| Compound | Symmetry | Case | experimental value | Method | Mean atomic volume [Å³/atom] |
|---|---|---|---|---|---|
| Zn3WO6 | #146 | - | - | r2SCAN+rVV10 | 11 |
| Mg3Ge3V2O12 | #24 | - | - | r2SCAN+U | 10 |
| Ba2GaGeN | P21/m | - | volume = 26.90 Å³/atom (diffraction) | r2SCAN+rVV10 | 27 |
| La3Os | #62 | - | - | r2SCAN meta-GGA | 31 |
| Y8ThC2N4F6 | #8 | - | - | r2SCAN meta-GGA | 15 |
| CsLa2SbTe2 | P-3m1 | - | - | r2SCAN+rVV10 | 40 |
| K4Ba10CuNb15O50 | #10 | - | - | r2SCAN meta-GGA | 15 |
| Ca2AgReO6 | #14 | - | - | r2SCAN meta-GGA | 13 |
| Ir2Mo3O12 | #167 | - | - | HSE06 hybrid DFT | 17 |
| B3 beryllium sulphide | - | - | - | HSE06+D3 | 14 |
| KNb2O5 | #12 | - | - | r2SCAN meta-GGA | 13 |
| Cs8Ga27As19 | #146 | - | - | r2SCAN+rVV10 | 24 |
| LiHgSi3B3O12 | #2 | - | - | r2SCAN meta-GGA | 11 |
| Sr2CoMnSi2O10 | #14 | - | - | r2SCAN meta-GGA | 12 |
| Nb7C3N6 | #162 | - | - | r2SCAN meta-GGA | 12 |
| TiRuCl6 | #43 | - | - | r2SCAN+U | 22 |
| (H3O)2(NO2)(NO3)3 | P21 | - | - | r2SCAN+rVV10 | 10 |
| Ba2Ac3O2N3 | #139 | NM calculation | - | r2SCAN+rVV10 | 21 |
| Hf2Zr2HgC3Bi2 | P-3m1 | - | - | r2SCAN meta-GGA | 19 |
| CaNiGe3 | #107 | - | - | r2SCAN meta-GGA | 18 |
| Ni9O14 | #2 | - | - | r2SCAN+U | 10 |
| BiAlSn6O16 | Cm | - | - | r2SCAN meta-GGA | 12 |
| K4YSb3Te8 | #212 | - | - | r2SCAN+rVV10 | 35 |
| Ba2LuZrHO5 | Cm | - | - | r2SCAN meta-GGA | 15 |